First-principles data

Q: What does PET-OMat-S (machine-learned potential) give for NaTiNI (R3m, rhombohedral)?
A: The B_0 is 59 GPa.

Task: estimate the HSEsol result for Ca3VO4 (Pm-3m).
Answer: calculated band-gap energy 3.95 eV

Task: estimate the PET-OMat-S (machine-learned potential) result for a 2D sheet of WS2 (tungsten disulphide).
Answer: lowest optical-branch frequency at the BZ center (negative for an imaginary mode) 288.2 cm-1

Q: What does PBE give for Ti5Nb (Pmmm, orthorhombic) ((010)-plane biaxial strain: -1.2%)?
A: The longest Ti–neighbour distance in the first coordination sphere is 3.033 angstrom and the ε_zz (z normal to the (010) plane) is 2.222 %.

Task: estimate the PET-OMAD-S (machine-learned potential) result for Ga2AlAs3 (Imm2, orthorhombic) (uniaxially strained by +2% along [010]).
Answer: lowest optical-branch frequency at the BZ center (negative for an imaginary mode) 72.73 cm-1

Task: estimate the PBE+D3(BJ) result for Mg3Al2N4 (C2/c, monoclinic) (uniaxially strained by +3% along [001]).
Answer: strain-induced change in total energy 3.993 meV/atom and uniaxial tensile stress (negative in compression) 4.157 GPa

Q: What does PET-MAD-S 1.6 (machine-learned potential) give for A15 V3Si (Pm-3n) (+1% biaxial strain in the (111) plane) (remark: without LO-TO splitting)?
A: The highest phonon wavenumber at q = 0 (without LO–TO splitting) is 358 cm-1.

Task: estimate the r2SCAN+D3(BJ) result for sulvanite-type copper tantalum selenide (P-43m, cubic) (uniaxially strained by +2.4% along [111]).
Answer: static dielectric constant κ 7.0

Q: What does PBE give for a 2D sheet of Tl2ClI (remark: doubtful)?
A: The IP is 5.08 eV.

Q: What does GFN1-xTB (tight binding) give for rock-salt TiN (Fm-3m) (+0.75% uniaxial strain along [111])?
A: The mean atomic volume is 9.2 Å³ per atom.
Measurements on unstrained TiN (Fm-3m) find a volume of 9.49 Å³/atom (diffraction).

Task: estimate the PBE result for In2AsAlN4 (I-42m, tetragonal).
Answer: theoretical density 5.568 g cm⁻³, average distance from each atom to its closest neighbor 2.017 angstrom, a-axis lattice constant 4.904 angstrom, cell length c 9.610 angstrom and average As-site bond length (4 nearest neighbors) 2.184 angstrom

Q: What does PBE give for FeNi3B2 (Fmm2, orthorhombic)?
A: The mean atomic volume is 8.9 Å³ per atom.